| Compound | Symmetry | System | Method | Result | expt. |
|---|---|---|---|---|---|
| CdS (cadmium sulphide) | R3m | - | r2SCAN+D3(BJ)-ATM | volume 25.1 Å³/atom | CdS (F-43m): volume 24.81 Å³/atom (diffraction) |
| ZrNbBi | Fmmm | - | r2SCAN+SOC | density of states within about 0.4 eV of the Fermi level 0.545 states/eV per atom | - |
| MnCo4Ga5 | P4/mmm | - | DFT-LDA | magnetic moment 0.23 μB/atom | - |
| Ca2RhZn3(10-10) | P63/mmc | 9.2 Å slab | GGA-PBEsol | surface energy 0.83 J/m2 | - |